First-principles data

Crystal; Symmetry; Case; Theory; Remark; Result; lab value
RhRu2Ag; P3m1; -; SCAN; -; volume 14.2 Å^3/atom; -
AlBAs2; C2/m; -; r2SCAN+rVV10; doubtful: it includes the strain energy of another functional's geometry; formation enthalpy 0.11 eV/atom; -
S2Se2TaW; -; isolated sheet; DFT (PBEsol); -; density of states within about 0.2 eV of the Fermi energy 0.379 states/eV per atom; -
GaInSeTe; Fmmm; -; DFT (PBE); -; formation enthalpy -0.39 eV/atom; -
monoclinic InGaO3; C2/m; -; DFT (LDA); doubtful; hole effective mass (harmonic mean over directions) 5.234 m0; -
YSc2InN4; P2/m; -; hybrid DFT (HSE06); -; calculated E_gap 1.89 eV; -
monoclinic Cr3Se4; C2/m; -1% uniaxial strain along [010]; MS2; -; "density of states within about 0.2 eV of the Fermi energy 0.265 states/eV per atom; spin polarization P close to the Fermi level 62.79 %; maximum site-projected spin moment 3.462 Bohr magnetons; strain energy per atom 0.684 meV/atom; tension-positive uniaxial stress -1.069 GPa"; unstrained Cr3Se4 (C2/m): ordered moment 3 μB (for Cr, 4.2 K, Cr II site)
CdHgSTe; P3m1; uniaxial [0001] strain of -0.5%; PBE+D3(BJ); -; lowest zone-center optical phonon frequency (negative if imaginary) 17.72 cm^-1; -
Si2N2O; Cmc21; +1.2% biaxial strain in the (001) plane; PET-OMat-S (machine-learned potential); -; volume 12.4 Å^3/atom; unstrained Si2N2O (Cmc21): volume 11.70 Å³/atom (diffraction)
AlInSe3; R3c; -; MACE-MPA-0 (machine-learned potential); -; lowest zone-center optical phonon frequency (negative if imaginary) 54.20 cm^-1; -
SrTe6Zr; -; isolated sheet, in-plane εxx = εyy = +3.6%; DFT (PBE); doubtful; workfunction 4.61 eV; -
monoclinic BaBiO3; C2/m; biaxially strained by +2.4% in the (010) plane; MS2; doubtful: the gap is so narrow that the bands may be crossed or inverted; calculated E_gap 0.03 eV; -
Al2AsIn2Sb3; R3m; -; PET-OMAD-S (machine-learned potential); -; formation enthalpy -0.11 eV/atom; -
ZnPbPAs; P3m1; -; DFT (PBEsol); -; bulk modulus B 56 GPa; -
CoCu5Sn6; P-3m1; uniaxial [1-100] strain of -2%; PET-OMat-S (machine-learned potential); -; "strain energy per atom 1.554 meV/atom; tension-positive uniaxial stress -1.254 GPa"; -
Cs2NbF6; P-3m1; -; PET-MAD-S 1.6 (machine-learned potential); -; volume 19.0 Å^3/atom; volume 19.50 Å³/atom (293 K, diffraction)
NTi; F-43m; -; revPBE; -; "density of states within about 0.2 eV of the Fermi energy 0.448 states/eV per atom; Fermi velocity averaged over the Fermi surface 4.919 10⁵ m/s; G_Hill 78.66 GPa; aggregate Young's modulus Y (VRH) 207.4 GPa; energy difference ΔE vs. the rock salt (B1) structure 290.6 meV/atom"; "NTi (Fm-3m): Young's modulus 450 GPa (298 K); NTi (cubic, Fm-3m): shear modulus 192 GPa"
Hf2ZrSSe5; P3m1; +1.6% biaxial strain in the (0001) plane; MACE-MPA-0+D3(BJ) (machine-learned potential); -; lowest zone-center optical phonon frequency (negative if imaginary) 16.80 cm^-1; -
CrO; P42/mmc; biaxially strained by -1.6% in the (001) plane; SCAN; doubtful; hole effective mass (harmonic mean over directions) 2.346 m0; -
Al6As3PSb2; P3m1; under 2 GPa; DFT (r2SCAN); -; hole effective mass (harmonic mean over directions) 0.291 m0; -
C3Hf4N4Zr3; I4mm; -; PET-MAD-S 1.6 (machine-learned potential); -; formation enthalpy -1.63 eV/atom; -
HfSe8Si2Zr; I-4m2; -; DFT (PBEsol); -; lowest zone-center optical phonon frequency (negative if imaginary) -42.17 cm^-1; -
CuNi2Sn; Amm2; -; PET-OMat-S (machine-learned potential); without LO-TO splitting; ω_max(Γ) 243 cm^-1; -
Li2NbO6Ta; R-3; uniaxial [0001] strain of +1.5%; DFT (PBE); -; average Poisson strain -0.459 %; -